Formula, Symmetry, System, Method, Remark, Result, lab value
YTlSe2, R-3m, -, DFT (PBEsol), -, Hill shear modulus 26.10 GPa; Young's modulus (Voigt–Reuss–Hill average) 65.58 GPa; C11 78.88 GPa; C12 22.53 GPa; C13 30.89 GPa, -
Ti2RuAl, Fm-3m, -, DFT (PBEsol), -, compression modulus 171 GPa, -
L12 Ni3Ge, Pm-3m, "+2.4% uniaxial deformation along [111], cell otherwise fixed", DFT (PBEsol), doubtful, electrical resistivity at 300 K 40.4 μΩ cm, -
elpasolite (K2NaAlF6), -, -, optB88-vdW, -, atomic volume 13.3 Å³/atom, volume 13.36 Å³/atom (diffraction)
Ba2LaTaO6, R-3, -, HSE06@PBE, -, calculated lowest direct bandgap 5.662 eV, -
GeC, R-3m, -, optB86b-vdW, -, harmonic mean of the directional hole effective masses 0.282 m_e, -
CuAl2-type Ta2Ni, -, -, DFT (PBE), -, ΔE_f -0.23 eV atom⁻¹, -
TiAgNiAl, P4mm, -, WC, -, DOS within ~0.2 eV of E_F 0.853 states/eV per atom; Fermi velocity averaged over the Fermi surface 3.658 10⁵ m/s; DOS spin polarization near E_F 5.77 %; largest local magnetic moment (spin contribution) 0.349 μB, -
trigonal Y2O2S, -, -, DFT (r2SCAN), -, calculated band gap 3.41 eV, band gap 4.6 eV
3C-SiC, F-43m, at 2 GPa, PET-OMAD-S (machine-learned potential), without LO-TO splitting, top zone-centre optical mode 789 cm⁻¹, "SiC (3C (zinc blende), F-43m) at ambient pressure: highest zone-centre phonon 797.5 cm⁻¹ (292 K, FTIR reflectance)"
PdBi, P6_3/mmc, -, DFT (PBEsol), -, compression modulus 106 GPa, -
zinc-blende CdS, F-43m, at 8 GPa, DFT (PBEsol), -, C44 17.96 GPa; Poisson's ratio (Hill) 0.446; longitudinal wave velocity of the polycrystalline aggregate 4.543 km/s; transverse sound velocity v_t of the polycrystalline aggregate 1.419 km/s; elastic Debye temperature θ_D 170.9 K, "CdS (P63mc) at ambient pressure: Poisson's ratio 0.364 (isotropic average of measured elastic constants), longitudinal speed of sound 4.5 km/s (single crystal, 300 K, piezoelectrically active mode); CdS (hexagonal, class 6mm, P63mc) at ambient pressure: transverse speed of sound 1800 m/s (piezoelectrically stiffened shear mode v4D); CdS (wurtzite, P63mc) at ambient pressure: Debye temperature 215 K (calorimetric, low-temperature limit)"